Crystal & Space group & Case & Method & Remark & Result & measured \\
\hline
ScAl2Si & I4/mmm & - & GGA-PBEsol & - & density of states within about 0.2 eV of the Fermi energy 0.297 states/eV per atom; ⟨v_F⟩ 7.403 10⁵ m/s; Hill shear modulus 73.79 GPa; E_Hill 176.5 GPa; elastic modulus C11 173.9 GPa; elastic modulus C12 101.8 GPa & - \\
alpha-cristobalite germania & P4₁2₁2 & +0.75% strain applied along the [100] axis & GGA-PBEsol & without LO-TO splitting & highest optical phonon frequency at Γ 911 cm⁻¹ & unstrained GeO2 (rutile-type, P42/mnm): highest zone-centre phonon = 873 cm⁻¹ (300 K, micro-Raman spectroscopy) \\
IrRu & Pm-3m & - & HSE12 & - & theoretical E_gap 0.00 eV & - \\
Zr2TaRu6Zn3 & Cmmm & - & GGA-PBEsol & - & compression modulus 215 GPa & - \\
beryllium sulfide (BeS) & P4/nmm & - & r²SCAN+D3(BJ) & - & mean atomic volume 15.8 Å³/atom & - \\
bismuth telluride (Bi₂Te₃) & Pnma & - & PET-OMAD-S+D3(BJ) (machine-learned potential) & - & heat of formation -0.18 eV/atom & Bi2Te3 (R-3m): formation enthalpy = -77.4 kJ/mol (298 K) \\
Ni₄TiGe₃ (nickel titanium germanide) & Im3̄m & - & LDA & - & density of states within about 0.2 eV of the Fermi energy 0.709 states/eV per atom & - \\
TaNb₂C₂ (tantalum niobium carbide) & C2/m & - & GGA-PBEsol & - & a-axis length 5.425 Å; unit-cell parameter b 3.133 Å; c-axis length 7.652 Å; volumetric mass density 10.27 g cm⁻³; average nearest-neighbour interatomic distance 2.176 Å; mean Nb–neighbor distance (3 nearest neighbors) 2.164 Å & - \\